Simulation summary

Ca6Al2O (space group C2/m)
functional: r²SCAN
⟨ε2^inter⟩ (λ = 800–2500 nm): 12.4
mean absorption cross section per unit volume of a small sphere in water at wavelengths from 700 to 1350 nm: 6.0 μm² per μm³
mean absorption cross section per unit volume of a small sphere in water at wavelengths from 400 to 700 nm: 27.0 μm² per μm³

(211) Sr3N2 surface (space group #206)
functional: r2SCAN+rVV10
remark: may be polar
surface energy σ: 0.81 J m⁻²

Cs2LiAl3F12 (space group #166)
functional: r²SCAN
κL along the highest-κ direction at 300 K (r2SCAN, BTE): 2.39 W m⁻¹ K⁻¹

Na2SiS3 (space group #36)
functional: perturbation theory (r2SCAN)
high-frequency dielectric constant used as input to AMSET: 3.5

alpha-Hf2O(PO4)2
functional: Boltzmann equation in the hybrid HSE06
HSE06 BTE fraction of phonon thermal conductivity arising from intermode tunneling at 300 K: 4.21 %
lattice thermal conductivity anisotropy ratio κ_max/κ_min at 300 K (BTE, HSE06): 2.95
min. principal κL (300 K, BTE, HSE06): 3.46 W m⁻¹ K⁻¹
HSE06-BTE average phonon linewidth normalized by frequency at 300 K: 1.66 %
Tr(κph)/3 at 300 K at the HSE06 level: 6.71 W m⁻¹ K⁻¹

Li4NCl (space group R-3m)
functional: HSE
formation enthalpy: -0.92 eV/atom

Bi2Ge3O9 (space group P63/m)
functional: HSE06 with spin-orbit coupling
difference between the direct and fundamental band gaps (HSE06+SOC): 0.00 eV
HSE06 energy gap without minus with spin-orbit interaction: 0.16 eV

Hf2N (space group #136)
functional: r²SCAN
density ρ: 13.37 g/cm^3
cohesive energy of the solid: 7.19 eV/atom
density of states at the Fermi level: 0.403 per eV per atom

Y3HfAs4 (space group Cmmm), (010) surface
functional: r²SCAN
surface energy σ: 0.75 J m⁻²

Ba2SiO4 (space group #62)
functional: r²SCAN
cell volume per atom: 18.7 Å3/atom
observed: volume 15.84 Å³/atom (diffraction)

Li4Sn3V5O16 (space group #1)
functional: r²SCAN
net magnetization: 0.00 μB/atom

Mg2Rh5SiB2 (space group P4/mbm)
functional: r²SCAN
net magnetization: 0.00 μB/atom